ordered Ga$_{0.5}$Al$_{0.5}$N (P3m1), (11$\bar{2}$0) face, 4.7-Å-thick slab
functional: HSE06@PBE
computed smallest direct gap: 2.831 eV

TiNbMn4 (P63mc)
functional: LDA
volume: 12 Å³/atom

rhodium monosilicide (P2$_{1}$/c), (001) face, 5.1-Å-thick slab
functional: PBE
density of states within about 0.2 eV of the Fermi level: 0.457 states/eV per atom

NbWS$_{2}$Se$_{2}$ (Pm), P$_\text{S}$ center (site 1 of 4), 25% P-doped
functional: LDA
remark: doubtful: the cells may differ in a second way, such as a distortion that only some of them made, so their differences needn't come from the stated change
density of states within about 0.4 eV of the Fermi level: 0.491 states/eV per atom

SnGe$_{2}$Si$_{3}$N$_{8}$ (Pm), Al$_\text{Si}$ center (site 1 of 3), substituted fraction x = 1/6
functional: PBE
remark: doubtful: the moment doesn't fit the electron count, so bands are partly filled on this k-mesh
net spin moment of the cell: 0.759 μB
largest spin moment on one atom: 0.145 μB

HfSn2S5Se (P3m1), neutral Sn interstitial, 36-atom cell
functional: r²SCAN+D3(BJ)
largest shift of a host atom: 1.334 Å

ordered GaTe$_{0.5}$Se$_{0.5}$ (P3m1), Ga$_\text{Te}^{0}$ center (site 1 of 2), 32-site supercell, all Δμ = 0 relative to the elemental phases
functional: PBE+D3(BJ)
formation energy: 2.1 eV

NbMoB$_{4}$ (P6/mmm), (11$\bar{2}$0) face, 7.7-Å-thick slab
functional: PBEsol
mean distance to the nearest neighbour: 1.956 Å
distance between the film's outermost nuclei: 6.177 Å
shortest distance between two atoms: 1.718 Å

ordered Ga$_{0.5}$Al$_{0.5}$P (P$\bar{4}$m2)
functional: GFN1-xTB (tight binding)
bulk modulus: 69 GPa

Cd$_{3}$SSe$_{2}$ (P$\bar{3}$m1), P$_\text{S}$ center, substituted fraction x = 1/4
functional: r2SCAN
remark: doubtful: the average over energy may be far from the value at the Fermi level itself, and can even change the other way
density of states within about 0.4 eV of the Fermi level: 0.301 states/eV per atom

WSSe (P3m1), nanosheet, 3L
functional: HSE06@PBE
remark: doubtful
electron affinity: 5.0 eV

cubic zirconium oxide sulfide
functional: SevenNet-0+D3(BJ) (machine-learned potential)
volume: 16 Å³/atom
measured: volume = 15.40 Å³/atom (diffraction)

Hf$_{2}$Ge$_{3}$SiN$_{8}$ (Pm)
functional: AM05
formation energy: -0.7 eV/atom

In$_{2}$PN (P3m1), Ga$_\text{In}$ center (next to 3 N and 1 P), substituted fraction x = 1/18
functional: PBE
computed gap between filled and empty levels: 0.000 eV

delta-WN (P-6m2), (11-20) surface, 8.5 Å film
functional: PBEsol
mean distance to the nearest neighbour: 2.119 Å
distance between the film's outermost nuclei: 6.973 Å
shortest distance between two atoms: 2.081 Å

tetragonal WSi2 (I4/mmm), neutral H interstitial, 27-atom cell
functional: PBE
density of states within about 0.4 eV of the Fermi level: 0.151 states/eV per atom

W$_{2}$MoSi$_{6}$ (Fmmm)
functional: r2SCAN
density of states within about 0.2 eV of the Fermi level: 0.067 states/eV per atom

Pt2GeSi (Pmn21), (100) surface, 5.4 Å film
functional: PBE
density of states within about 0.2 eV of the Fermi level: 0.451 states/eV per atom

disodium sulfate-III
functional: PBE
electron effective mass: 0.53 m_e

ZrCo$_{2}$ (Fd$\bar{3}$m), Co$_\text{Zr}^{0}$ center, Zr-rich limit, 24-atom supercell
functional: PBEsol
remark: doubtful
formation energy: 1.9 eV

MoSi2-type Hf$_{2}$Cu, (110) face, 11.0-Å-thick slab
functional: PBE
density of states within about 0.2 eV of the Fermi level: 0.902 states/eV per atom

Ga2AsSb (P3m1), (11-20) surface, 10.6 Å film
functional: SCAN
computed smallest direct gap: 0.916 eV
measured: bulk GaAs0.5Sb0.5 (alloy, F-43m): band gap = 0.81 eV

V$_{3}$Co (Pm$\bar{3}$n)
functional: LDA
density of states within about 0.4 eV of the Fermi level: 0.993 states/eV per atom

ZrHfO4 (Pmmn), (010) surface, 5.3 Å film
functional: r2SCAN
electron affinity: 1.9 eV